crystal; symmetry; system; theory; remark; formation energy [eV per atom]; observed
tetragonal Pb2SSe; No. 123; -; LAK; doubtful: it includes the strain energy of another functional's geometry; -0.70; -
wurtzite MgO; No. 186; -; DFT-LDA; doubtful: it includes the strain energy of another functional's geometry; -2.98; MgO (Fm-3m): formation enthalpy = -3.1181 eV/atom (298.15 K, coarse-grained)
orthorhombic AsP; No. 36; -; PBE+D3(BJ); -; 0.07; -
VCo2Ni; R-3m; -; DFT-LDA; doubtful: it includes the strain energy of another functional's geometry; -0.26; -
monoclinic YNbO4; No. 4; -; GGA-PBEsol; -; -3.20; -
K3AuSi4; Pmmn; -; optB88-vdW; doubtful: it includes the strain energy of another functional's geometry; -0.18; -
Ti4PdPtNi2Si4; Pm; -; DFT-LDA; doubtful: it includes the strain energy of another functional's geometry; -0.94; -
monoclinic MgGe2O5; No. 7; -; PBE+D3; doubtful: it includes the strain energy of another functional's geometry; -1.79; -
HfZrSe3S; -; sheet; PET-MAD-S 1.6+D3(BJ) (machine-learned potential); -; -1.56; -
Cd2Hg2SeTe3; R3m; -; PET-OMAD-S (machine-learned potential); -; -0.27; -
monoclinic Y3Sc2InN6; No. 8; -; GGA-PBE; -; -1.40; -
orthorhombic HfZrO4; No. 65; -; GGA-PBE; -; -3.48; -
ZrSnS4; P2/m; -; PBE+D3(BJ); -; -1.03; -
monoclinic SnGe2Si11C2; No. 8; -; GGA-PBEsol; -; 0.28; -
orthorhombic Li2CuO2; No. 71; -; GGA-PBE; -; -1.41; formation enthalpy = -780.6 kJ/mol, or -1.618 eV/atom (powder, 298 K, HCl solution calorimetry at room temperature)
Mg2HfTiO6; R3m; -; GGA-PBEsol; doubtful: it includes the strain energy of another functional's geometry; -2.76; -
alpha-NaH2N; Fddd; -; revPBE+D3(BJ); doubtful: it relaxed to a cell whose proportions differ from the given one's by over 8%; -0.40; formation enthalpy = -123.8 kJ/mol (298.15 K)
tetragonal TaTe4; No. 124; -; PET-OMAD-S (machine-learned potential); -; -0.26; -
Y3TlZnP4; P-43m; -; GGA-PBEsol; -; -0.75; -
HfSeTe; P3m1; sheet, 1 layer; PW91; doubtful: it includes the strain energy of another functional's geometry; -1.09; -
ScInAlGaO6; Cm; -; GGA-PBEsol; -; -2.57; -
rhombohedral In5NP2As2; No. 160; -; GGA-PBE; -; -0.05; -
monoclinic ScGa2PO7; No. 8; -; GGA-PBE; doubtful: it includes the strain energy of another functional's geometry; -2.27; -
In4GaP3Sb2; R3m; -; PET-MAD-S 1.6 (machine-learned potential); -; -0.24; -